DFT results

r2SCAN+D3(BJ) run on C7H9NO2S [P1, no. 1], +0.75% equibiaxial strain in (100) finished: mean atomic volume = 9.5 Å3/atom; vs experiment: unstrained C7H9NO2S (P1): volume = 10.14 Å³/atom (295 K, diffraction)
HSE run on Al4BP5 [I-4m2] finished: mean atomic volume = 18.5 Å3/atom
HSE run on ScPt6Cd [P4/mmm, no. 123] finished: mean atomic volume = 15.8 Å3/atom
r²SCAN run on Y4ZrN5 [I4/m, no. 87] finished: mean atomic volume = 14.0 Å3/atom
r²SCAN run on Cu8Ag3 [C2/m, no. 12] finished: mean atomic volume = 13.1 Å3/atom
HSE run on Nb2Mn4GeSi [P4/mmm] finished: mean atomic volume = 12.8 Å3/atom
GGA-PBEsol run on LaLuP2 [R-3m, no. 166] finished: mean atomic volume = 23.4 Å3/atom
r²SCAN run on niobium diphosphide [C2/m, no. 12], +1% equibiaxial strain in (001) finished: mean atomic volume = 16.3 Å3/atom
SevenNet-l3i5 (machine-learned potential) run on V3Cr3Sb2 [R32, no. 155] finished: mean atomic volume = 14.0 Å3/atom
r²SCAN run on CsFe2P2 [I4/mmm] finished: mean atomic volume = 20.4 Å3/atom
DFT-LDA run on Pd3Al [Pm-3m] finished: mean atomic volume = 13.9 Å3/atom
GGA-PBEsol run on CoNi5 [P2/m], +0.5% biaxial strain in the (100) plane finished: mean atomic volume = 10.4 Å3/atom
rSCAN run on Fe3CoN4 [P-43m, no. 215] finished: mean atomic volume = 9.3 Å3/atom
rVV10 run on C9H5N [P-1, no. 2], P = 0.5 GPa finished: mean atomic volume = 10.4 Å3/atom; vs experiment: C9H5N (P-1) at ambient pressure: volume = 11.28 Å³/atom (120 K, diffraction)
HSE06+D3 run on TiClI3 [P63mc, no. 186] (remark: doubtful: two programs disagree under rev-vdW-DF2) finished: mean atomic volume = 44.9 Å3/atom
r²SCAN run on NiSn8 [P-62m] finished: mean atomic volume = 25.6 Å3/atom